DFT results

Q: What does PBEsol give for Ba2PbSnO6 [P4/mmm, No. 123] (remark: doubtful: it includes the strain energy of another functional's geometry)?
A: The E_f is -2.05 eV atom⁻¹.

Task: estimate the LDA result for Si2GeC [P63mc, No. 186] (+1.5% (0001) biaxial strain).
Answer: Fermi-level density of states 0.179 states/eV per atom, energy relative to the unstrained structure 4.164 meV atom⁻¹ and average in-plane stress (σxx + σyy)/2 (tensile > 0) 3.144 GPa

Q: What does RPBE+SOC give for Co2GeSi [P21, No. 4]?
A: The D(E) averaged from about 0.4 eV below to about 0.4 eV above EF is 0.446 states/eV per atom.

Experimentally, unstrained CeZn5 (P6/mmm) has a volume of 18.06 Å³/atom (diffraction).
Task: estimate the PET-OMat-S (machine-learned potential) result for CeZn5 [P6/mmm, No. 191] (-1.2% (11-20) biaxial strain).
Answer: cell volume per atom 17.6 Å³/atom